{"formula": "sodium zinc arsenide Na₄ZnAs₂", "sg": "R3̄m", "xc": "DD-RSH-CAM", "calculated energy band gap [eV]": 1.57}
{"formula": "SrZn4", "sg": "I4/mmm", "xc": "SevenNet-l3i5 (machine-learned potential)", "lowest optical-branch frequency at the BZ center (negative for an imaginary mode) [cm^-1]": 68.25}
{"formula": "Cd3HgS2Se2", "sg": "R3m", "xc": "PET-OMat-S (machine-learned potential)", "bulk modulus [GPa]": 48}
{"formula": "Be2SnGeP4", "sg": "I-4", "case": "-0.5% biaxial strain in the (001) plane", "xc": "HSE", "average volume per atom [Å³/atom]": 18.4}
{"formula": "FeRh2In", "sg": "P4/mmm", "case": "at 9 GPa", "xc": "GGA-PBEsol", "lowest optical-branch frequency at the BZ center (negative for an imaginary mode) [cm^-1]": 147.1}
{"formula": "Cu2SiO4", "sg": "I-42d", "case": "+0.8% biaxial strain in the (001) plane", "xc": "r²SCAN", "remark": "doubtful: two programs disagree under PBEsol", "unit cell dimension c [angstrom]": 6.258}
{"formula": "chromium arsenide CrAs₂", "sg": "P6̄m2", "xc": "r²SCAN", "average volume per atom [Å³/atom]": 17.1}
{"formula": "WSSe", "sg": "R3m", "case": "at 4 GPa", "experiment": "WSSe (alloy, P63/mmc): optical gap = 1.77 eV (1 layer, micro-photoluminescence peak)", "xc": "r²SCAN+D3(BJ)", "calculated direct gap Eg,dir [eV]": 1.963}
{"formula": "beta-Mg₂Si", "experiment": "volume = 21.22 Å³/atom (diffraction)", "xc": "TM", "average volume per atom [Å³/atom]": 20.7}
{"formula": "In₃Sn intermetallic", "sg": "Pmmn", "xc": "PET-OMAD-S (machine-learned potential)", "remark": "doubtful: it relaxed to a cell whose proportions differ from the given one's by over 8%", "enthalpy of formation [eV atom⁻¹]": 0.01}
{"formula": "SrMg₂SbBi", "sg": "P3m1", "xc": "PET-OMAD-S (machine-learned potential)", "enthalpy of formation [eV atom⁻¹]": -0.69}
{"formula": "CdMgSi₂Sb₄", "sg": "I4̄", "xc": "GGA-PBEsol", "lattice parameter a [angstrom]": 6.331, "unit cell dimension c [angstrom]": 11.89, "calculated density [g cm⁻³]": 4.737, "⟨dNN⟩ [angstrom]": 2.637}